Simulation summary

Within PET-MAD-S 1.6 (machine-learned potential), AgScSe2 in I-42d (on the lattice of AgInSe2) is found to have a min. optical phonon freq. at Γ (imag. as negative) of 16.86 1/cm.

Within hybrid DFT (HSE06), CsRbNa2S2 in P4mm is found to have a theoretical minimum vertical band gap of 3.438 eV.

Within AM05, Pd5InP in P4/mmm is found to have a V/N of 15 Å³ per atom.

Within optPBE-vdW, AlAs in P42/mnm (-1.2% uniaxial strain along [110]) is found to have a V/N of 25 Å³ per atom. Experiment gives unstrained AlAs (F-43m) a volume of 22.67 Å³/atom (diffraction).

Within DFT (r2SCAN), Sn₄O in Pm-3m, No. 221 is found to have a ΔH_f of -0.1 eV per atom.

Pd2Zn3 in P-3m1 was studied in HSE03, where its theoretical energy gap equals 0.0 eV.

dicesium sulfide (Cs₂S) in Fm-3m, No. 225 was studied in WC, where its V/N equals 42 Å³ per atom. As measured, Cs2S (Pnma) has a volume of 39.93 Å³/atom (diffraction).

Within HLE16, KSrRhH₆ in F-43m, No. 216 is found to have a direction-averaged optical dielectric constant of 3.199, a n_∞ (orientational average) of 1.788 and a refractive index difference n_e − n_o of 0.000.